{"compound": "half-Heusler TiCoSb", "space_group": "F-43m", "system": "-1% uniaxial strain along [110]", "method": "DFT (r2SCAN)", "remark": "without LO-TO splitting", "maximum zone-center phonon frequency (no LO-TO splitting) [1/cm]": 266, "experimental value": "unstrained TiCoSb (half-Heusler, F-43m): highest zone-centre phonon 264 cm⁻¹ (300 K, Raman spectroscopy)"}
{"compound": "SnSi5", "space_group": "I-4m2", "method": "PBEsol on HSE06 bands+SOC", "remark": "doubtful", "one-third of the trace of the electron mobility tensor at 300 K [cm²/(V s)]": 804.1, "electron mobility perpendicular to the c axis at 300 K [cm²/(V s)]": 1157, "μn (∥ c, T = 300 K) [cm²/(V s)]": 99.24, "electron mobility parallel to the applied stress at 300 K [cm²/(V s)]": 99.24, "average electron mobility perpendicular to the stress at 300 K [cm²/(V s)]": 1157, "hole mobility μh at 300 K (averaged over directions) [cm²/(V s)]": 4171}
{"compound": "CaMgSi2N4", "space_group": "I-4", "method": "DFT (PBEsol)", "total (electronic + ionic) dielectric constant": 12}
{"compound": "Li4AgCl5", "space_group": "R3m", "system": "-2% uniaxial strain along [1-100]", "method": "evGW0@r2SCAN", "theoretical minimum direct band gap [eV]": 5.477}
{"compound": "ordered Cs0.5K0.5Br", "space_group": "Fm-3m", "method": "DFT (PBEsol)", "conduction-band effective mass [mₑ]": 0.31}
{"compound": "CaLaRu2Sn2", "space_group": "P4mm", "method": "r2SCAN+rVV10+SOC", "electronic DOS in a window of about ±0.4 eV centered on the Fermi energy [states/eV per atom]": 0.540}
{"compound": "TaMoRuPt", "space_group": "Ama2", "method": "hybrid DFT (HSE06)", "atomic volume [Å³/atom]": 15}
{"compound": "Sr2RuCdO6", "space_group": "C2/m", "method": "SevenNet-l3i5 (machine-learned potential)", "atomic volume [Å³/atom]": 14}
{"compound": "LaNdIn2O2", "space_group": "Imma", "method": "DFT (PBEsol)", "electronic DOS in a window of about ±0.4 eV centered on the Fermi energy [states/eV per atom]": 1.298, "spin polarization P close to the Fermi level [%]": 68.45, "max. atomic spin moment ms [μ_B]": 2.959, "alloy formation enthalpy from the P4/nmm parent compounds LaInO and NdInO [meV atom⁻¹]": 6.165}
{"compound": "W2IrRh", "space_group": "P4/mmm", "method": "DFT (LDA)", "atomic volume [Å³/atom]": 14}
{"compound": "LiScSn2O6", "space_group": "R3", "method": "DFT (PBEsol)", "atomic volume [Å³/atom]": 11}
{"compound": "Sc6Se3Te2O", "space_group": "C2/m", "method": "DFT (r2SCAN)", "mass density [g cm⁻³]": 5.199, "mean nearest-neighbor separation [Å]": 2.548, "cell length a [Å]": 6.776, "unit-cell parameter b [Å]": 11.84, "c-axis lattice parameter [Å]": 6.592, "cell angle beta (conventional cell) [°]": 110.0}
{"compound": "K2HfNbO6", "space_group": "Fm-3m", "method": "DFT (LDA)", "formation energy [eV/atom]": -2.9}
{"compound": "B2Al2PAs3", "space_group": "Cm", "method": "DFT (r2SCAN)", "atomic volume [Å³/atom]": 18}
{"compound": "TaNb3C3", "space_group": "R3m", "method": "hybrid DFT (HSE06)", "theoretical E_gap [eV]": 0.0}
{"compound": "Bi2STeCl2", "space_group": "P3m1", "method": "HSE06+D3", "theoretical minimum direct band gap [eV]": 1.703}
{"compound": "Tl2WO4", "space_group": "I-42m", "method": "DFT (PBEsol)", "theoretical minimum direct band gap [eV]": 3.231}
{"compound": "Cs2TlVSe4", "space_group": "I-42m", "method": "MACE-MPA-0 (machine-learned potential)", "remark": "without LO-TO splitting", "maximum zone-center phonon frequency (no LO-TO splitting) [1/cm]": 350}
{"compound": "YPd", "space_group": "Cmcm", "system": "+2.4% uniaxial strain along [010], other dimensions held", "method": "DFT (PBEsol)", "electronic DOS in a window of about ±0.2 eV centered on the Fermi energy [states/eV per atom]": 0.690, "average electron speed at the Fermi level [10⁵ m/s]": 4.728, "total energy per atom referenced to zero strain [meV atom⁻¹]": 5.520, "axial stress under uniaxial loading (tensile positive) [GPa]": 3.158}
{"compound": "chalcopyrite MgSiP2", "system": "+3% uniaxial strain along [100], other dimensions held", "method": "MS-PBEl", "total energy per atom referenced to zero strain [meV atom⁻¹]": 7.355, "axial stress under uniaxial loading (tensile positive) [GPa]": 3.717}
{"compound": "TiRhAs", "space_group": "F-43m", "method": "DFT (LDA)", "orientationally averaged effective hole mass (harmonic average) [mₑ]": 0.594, "modulus of rigidity (Hill average) [GPa]": 60.81, "Young's modulus E in the Hill approximation [GPa]": 164.3, "elastic stiffness coefficient c11 [GPa]": 240.0, "elastic stiffness coefficient c12 [GPa]": 155.5}
{"compound": "In4NP2As", "space_group": "R3m", "system": "at 6 GPa", "method": "DFT (LDA)", "atomic volume [Å³/atom]": 21}
{"compound": "CrPd2Ni3P3", "space_group": "Amm2", "method": "HSEsol", "theoretical E_gap [eV]": 0.0}
{"compound": "WV4C5", "space_group": "P-6m2", "method": "MACE-MPA-0 (machine-learned potential)", "atomic volume [Å³/atom]": 10}